{"compound": "orthorhombic AlGa₇Sb₈", "space_group": "Pmm2", "method": "DFT-HSE06", "theoretical width of the largest electronic gap close to EF [eV]": 0.828, "theoretical HOMO-LUMO energy gap ΔEHL [eV]": 0.828}
{"compound": "tetragonal HgCd₂MgTe₄", "space_group": "I-42m", "system": "point defect Al_Hg, sublattice concentration 1/4", "method": "DFT-PBEsol", "theoretical width of the largest electronic gap close to EF [eV]": 0.783, "theoretical HOMO-LUMO energy gap ΔEHL [eV]": 0.000}
{"compound": "monoclinic Nb₂AsP", "space_group": "C2", "system": "point defect Ta_Nb (site 5 of 5), sublattice concentration 1/16", "method": "GW (G0W0 from r2SCAN)", "remark": "doubtful: the k-points may have missed a band edge, or a crossing of bands", "theoretical width of the largest electronic gap close to EF [eV]": 0.247, "theoretical HOMO-LUMO energy gap ΔEHL [eV]": 0.247}
{"compound": "trigonal Cu₂BaGeS₄", "space_group": "P3₁21", "system": "point defect I_S (site 1 of 2), sublattice concentration 1/36", "method": "optPBE-vdW", "theoretical width of the largest electronic gap close to EF [eV]": 0.828, "theoretical HOMO-LUMO energy gap ΔEHL [eV]": 0.000, "observed": "undoped Cu2BaGeS4 (P3121): band gap = 2.49 eV (UV-vis diffuse reflectance)"}
{"compound": "ZnMoO4", "space_group": "P2/c", "system": "Se substituting for Mo, 1 in 4", "method": "DFT-PBEsol", "theoretical width of the largest electronic gap close to EF [eV]": 1.680, "theoretical HOMO-LUMO energy gap ΔEHL [eV]": 1.680, "observed": "ZnMoO4 (P2/c): optical gap = 3.17 eV (at an unstated temperature, by optical absorption, on a powder of microcrystals)"}
{"compound": "triclinic CoBaP₂O₇", "space_group": "P-1", "system": "point defect Sn_P (site 2 of 2), sublattice concentration 1/8", "method": "DFT-PBEsol", "remark": "doubtful", "theoretical width of the largest electronic gap close to EF [eV]": 0.361}
{"compound": "monoclinic Cd₂Ge₂PAs₃", "space_group": "C2", "system": "point defect Sb_As (site 1 of 2), sublattice concentration 1/12", "method": "DFT-r2SCAN", "theoretical width of the largest electronic gap close to EF [eV]": 0.294, "theoretical HOMO-LUMO energy gap ΔEHL [eV]": 0.294}
{"compound": "CaMn2NAs", "space_group": "Cmcm", "method": "r2SCAN+rVV10", "theoretical width of the largest electronic gap close to EF [eV]": 0.555, "theoretical HOMO-LUMO energy gap ΔEHL [eV]": 0.555}
{"compound": "ScAlN2", "space_group": "P4mm", "method": "BLYP", "theoretical width of the largest electronic gap close to EF [eV]": 0.385, "theoretical HOMO-LUMO energy gap ΔEHL [eV]": 0.385}
{"compound": "SrPdF6", "space_group": "R-3", "system": "S substituting for F, 1 in 24", "method": "DFT-PBEsol", "theoretical width of the largest electronic gap close to EF [eV]": 0.563, "theoretical HOMO-LUMO energy gap ΔEHL [eV]": 0.563}
{"compound": "NaScIn2Cl6", "space_group": "R3", "system": "Cd substituting for In (site 2 of 2), 1 in 8", "method": "HISS", "remark": "doubtful", "theoretical width of the largest electronic gap close to EF [eV]": 1.825}
{"compound": "monoclinic NiBa₄SbO₈", "space_group": "P2/m", "method": "DFT-r2SCAN", "theoretical width of the largest electronic gap close to EF [eV]": 0.930, "theoretical HOMO-LUMO energy gap ΔEHL [eV]": 0.478}
{"compound": "cryolite-type sodium hexafluoroscandate", "system": "point defect Cl_F (site 1 of 3), sublattice concentration 1/24", "method": "DFT-PBEsol", "theoretical width of the largest electronic gap close to EF [eV]": 6.010, "theoretical HOMO-LUMO energy gap ΔEHL [eV]": 6.010}
{"compound": "beta-yttrium disilicate", "space_group": "C2/m", "system": "point defect Sr_Y, sublattice concentration 1/6", "method": "rSCAN", "theoretical width of the largest electronic gap close to EF [eV]": 5.253, "theoretical HOMO-LUMO energy gap ΔEHL [eV]": 0.037}
{"compound": "monoclinic CsClF₂", "space_group": "C2/m", "system": "point defect Br_Cl, sublattice concentration 1/8", "method": "DFT-HSE06", "theoretical width of the largest electronic gap close to EF [eV]": 5.364, "theoretical HOMO-LUMO energy gap ΔEHL [eV]": 5.364}
{"compound": "monoclinic zirconium germanate (ZrGeO₄)", "space_group": "C2/c", "system": "point defect Be_Ge, sublattice concentration 1/4", "method": "DFT-HSE06", "theoretical width of the largest electronic gap close to EF [eV]": 3.378, "theoretical HOMO-LUMO energy gap ΔEHL [eV]": 1.600, "total magnetic moment per cell [μ_B]": 2, "maximum atom-resolved spin moment [μ_B]": 0.688}
{"compound": "triclinic HgSn₃Pb₂S₆", "space_group": "P1", "system": "point defect V_Sn⁰ (site 1 of 3), 36 atoms per supercell", "method": "SCAN0", "remark": "doubtful", "theoretical width of the largest electronic gap close to EF [eV]": 1.347, "theoretical HOMO-LUMO energy gap ΔEHL [eV]": 1.347}
{"compound": "tetragonal TaCrSr₂O₆", "space_group": "I4/m", "system": "point defect V_Sr⁰, 30 atoms per supercell", "method": "DFT-r2SCAN", "remark": "not the ground state; doubtful: the run may have ended in a false, metastable or unconverged electronic or spin state", "theoretical width of the largest electronic gap close to EF [eV]": 1.559, "theoretical HOMO-LUMO energy gap ΔEHL [eV]": 0.000}
{"compound": "monoclinic H₂Ti₆O₁₃", "space_group": "C2/m", "system": "point defect V_Ti⁰ (site 2 of 3), 42 atoms per supercell", "method": "SOGGA11-X", "remark": "doubtful: a hybrid seldom loses a moment, so this one has probably kept a false state from its start", "theoretical width of the largest electronic gap close to EF [eV]": 4.022, "theoretical HOMO-LUMO energy gap ΔEHL [eV]": 4.022, "total magnetic moment per cell [μ_B]": 0.000, "maximum atom-resolved spin moment [μ_B]": 0.730}
{"compound": "hexagonal CuLa₃SiSe₇", "space_group": "P6₃", "system": "point defect Bi_Se (site 2 of 3), sublattice concentration 1/14", "method": "DFT-HSE06", "theoretical width of the largest electronic gap close to EF [eV]": 1.320, "theoretical HOMO-LUMO energy gap ΔEHL [eV]": 0.000}
{"compound": "rhombohedral BaB₂GeO₆", "space_group": "R-3", "system": "point defect P_O, sublattice concentration 1/24", "method": "RS-DDH", "theoretical width of the largest electronic gap close to EF [eV]": 4.000, "theoretical HOMO-LUMO energy gap ΔEHL [eV]": 4.000, "total magnetic moment per cell [μ_B]": 1, "maximum atom-resolved spin moment [μ_B]": 0.308}
{"compound": "rhombohedral Al₃Ga₂InAs₆", "space_group": "R3", "method": "DFT-HSE06", "theoretical width of the largest electronic gap close to EF [eV]": 1.569, "theoretical HOMO-LUMO energy gap ΔEHL [eV]": 1.569}
{"compound": "KAgCdS2", "space_group": "P2/c", "method": "DD-r2SCANH", "theoretical width of the largest electronic gap close to EF [eV]": 3.719, "theoretical HOMO-LUMO energy gap ΔEHL [eV]": 3.719, "observed": "KAgCdS2 (alloy, P-3m1): band gap = 1.92 eV (diffuse reflectance)"}
{"compound": "wurtz-stannite GaCd₂AgS₄", "system": "point defect Te_S (site 3 of 3), sublattice concentration 1/16", "method": "DFT-r2SCAN", "theoretical width of the largest electronic gap close to EF [eV]": 1.482, "theoretical HOMO-LUMO energy gap ΔEHL [eV]": 1.482, "observed": "undoped GaCd2AgS4 (orthorhombic, Pmn21): optical gap = 2.15 eV (300 K)"}
{"compound": "rhombohedral AlInMg₃O₆", "space_group": "R3m", "system": "point defect N_O (site 3 of 6), sublattice concentration 1/18", "method": "HSEsol", "theoretical width of the largest electronic gap close to EF [eV]": 2.960, "theoretical HOMO-LUMO energy gap ΔEHL [eV]": 2.960, "total magnetic moment per cell [μ_B]": 1, "maximum atom-resolved spin moment [μ_B]": 0.556}
{"compound": "Ca5H5BrCl9", "space_group": "P1", "system": "far pair", "method": "DFT-HSE06", "theoretical width of the largest electronic gap close to EF [eV]": 7.052, "theoretical HOMO-LUMO energy gap ΔEHL [eV]": 7.052}
{"compound": "monoclinic Au₂KRb₃Sb₂", "space_group": "Pm", "method": "optB86b-vdW", "theoretical width of the largest electronic gap close to EF [eV]": 1.040, "theoretical HOMO-LUMO energy gap ΔEHL [eV]": 1.040}
{"compound": "monoclinic Al₃Ga₂InSb₆", "space_group": "Cm", "system": "point defect In_Ga⁰ (site 2 of 2), 36 atoms per supercell", "method": "DD-PBE0", "theoretical width of the largest electronic gap close to EF [eV]": 0.872, "theoretical HOMO-LUMO energy gap ΔEHL [eV]": 0.872}
{"compound": "fergusonite lutetium niobate", "system": "point defect P_O (3-fold site), sublattice concentration 1/16", "method": "r2SCAN+D3(BJ)-ATM", "remark": "doubtful", "theoretical width of the largest electronic gap close to EF [eV]": 0.902}
{"compound": "orthorhombic HgTlCl₃", "space_group": "Pnma", "method": "OFR2", "theoretical width of the largest electronic gap close to EF [eV]": 2.775, "theoretical HOMO-LUMO energy gap ΔEHL [eV]": 2.775, "observed": "band gap = 2.74 eV (single crystal, 292 K, optical absorption edge)"}
{"compound": "scheelite hafnium germanate", "system": "point defect Ir_Ge, dopant: Ir, 25%", "method": "DSH", "theoretical width of the largest electronic gap close to EF [eV]": 3.301, "theoretical HOMO-LUMO energy gap ΔEHL [eV]": 3.301, "total magnetic moment per cell [μ_B]": 1, "maximum atom-resolved spin moment [μ_B]": 0.749}
{"compound": "monoclinic AlIn₂Sc₃N₆", "space_group": "Pm", "method": "r2SCAN+D3(BJ)", "theoretical width of the largest electronic gap close to EF [eV]": 1.214, "theoretical HOMO-LUMO energy gap ΔEHL [eV]": 1.214}